When Sn3Ge5 (space group P3m1) (+2.25% uniaxial strain along [11-20], other dimensions held) is calculated with PBEsol, the density of states N(E) averaged over approximately EF ± 0.2 eV is 0.150 states/eV per atom, the strain energy is 3.174 meV per atom and the uniaxial stress σ (positive in tension) is 1.859 GPa.
We ran PBE on a sheet of WReS4 (-1% uniaxial strain in its plane, at right angles to a shortest lattice vector) and found that its density of states N(E) averaged over approximately EF ± 0.2 eV is 0.467 states/eV per atom.
We ran r2SCAN on HfNbRu2Mo4 (space group P4/mmm) and found that its density of states N(E) averaged over approximately EF ± 0.2 eV is 0.999 states/eV per atom.
We ran PW91 on h-TiAl2 ([100] axis strained uniaxially by +1.2%) and found that its density of states N(E) averaged over approximately EF ± 0.2 eV is 0.462 states/eV per atom.
When ordered PtGe0.5Si0.5 (space group Pmc2_1) (strained +2.25% in shear between [001] and [100]) is calculated with PBEsol, the density of states N(E) averaged over approximately EF ± 0.2 eV is 0.234 states/eV per atom, the strain energy is 1.467 meV per atom and the shear stress is 1.344 GPa.
We ran PBEsol on Rh and found that its density of states N(E) averaged over approximately EF ± 0.2 eV is 1.286 states/eV per atom, its average electron speed at the Fermi level is 6.147 10⁵ m/s, its shear modulus (VRH average) is 170.6 GPa, its polycrystalline Young's modulus (Hill) is 428.2 GPa, its c11 is 461.4 GPa and its c12 is 206.0 GPa. When it is measured, the shear modulus is 153 GPa, the Young's modulus is 378 GPa (fcc, 293 K, dynamic), the C11 is 413 GPa (single crystal) and the C12 is 194 GPa (fcc, 300 K).
We ran r2SCAN on L12 Pt3Sn (space group Pm-3m) (at p = 6 GPa) and found that its density of states N(E) averaged over approximately EF ± 0.2 eV is 0.276 states/eV per atom, its average electron speed at the Fermi level is 3.347 10⁵ m/s and its melting temperature is 1594 K. Measurements on Pt3Sn (Pm-3m) at ambient pressure find a melting point of 1675 K (polycrystal, differential thermal analysis).
We ran PW91 on WC-type NbN (at the lattice parameters of WN) and found that its density of states N(E) averaged over approximately EF ± 0.2 eV is 0.098 states/eV per atom.
When WVSe4 (space group P-6m2) is calculated with LDA, the density of states N(E) averaged over approximately EF ± 0.2 eV is 0.435 states/eV per atom, the degree of spin polarisation around EF is -16.89 % and the largest atomic spin magnetic moment is 0.536 μ_B.
We ran LDA on Cu4Mn (space group R-3m) (at p = 4.5 GPa) and found that its density of states N(E) averaged over approximately EF ± 0.2 eV is 0.704 states/eV per atom, its degree of spin polarisation around EF is 7.47 % and its largest atomic spin magnetic moment is 1.890 μ_B.
When CsCl-type FeAl ([001] axis strained uniaxially by -1%) is calculated with RPBE, the density of states N(E) averaged over approximately EF ± 0.2 eV is 1.150 states/eV per atom, the average electron speed at the Fermi level is 2.933 10⁵ m/s, the degree of spin polarisation around EF is -78.09 %, the largest atomic spin magnetic moment is 0.769 μ_B, the strain energy is 0.539 meV per atom and the uniaxial stress σ (positive in tension) is -1.391 GPa. In the lab, unstrained FeAl (Pm-3m) shows an ordered moment of 0 μB (for Fe).
We ran PBE+D3(BJ) on TiVCl6 (space group P-31m) ([0001] axis strained uniaxially by -1.6%) and found that its density of states N(E) averaged over approximately EF ± 0.2 eV is 0.678 states/eV per atom, its degree of spin polarisation around EF is 75.50 %, its largest atomic spin magnetic moment is 1.829 μ_B and its uniaxial stress σ (positive in tension) is -1.351 GPa.
When W (space group Im-3m) is calculated with LDA (VWN), the density of states N(E) averaged over approximately EF ± 0.2 eV is 0.473 states/eV per atom and the average electron speed at the Fermi level is 8.055 10⁵ m/s.
We ran r2SCAN on Th2AlAu3 (space group P-6m2) and found that its density of states N(E) averaged over approximately EF ± 0.2 eV is 0.814 states/eV per atom.
When ordered HgS0.2Te0.8 (space group R3m) is calculated with PBE (remark: doubtful), the density of states N(E) averaged over approximately EF ± 0.2 eV is 0.052 states/eV per atom.
We ran LDA on Zr2NO (space group R-3m) and found that its density of states N(E) averaged over approximately EF ± 0.2 eV is 0.371 states/eV per atom and its average electron speed at the Fermi level is 7.516 10⁵ m/s.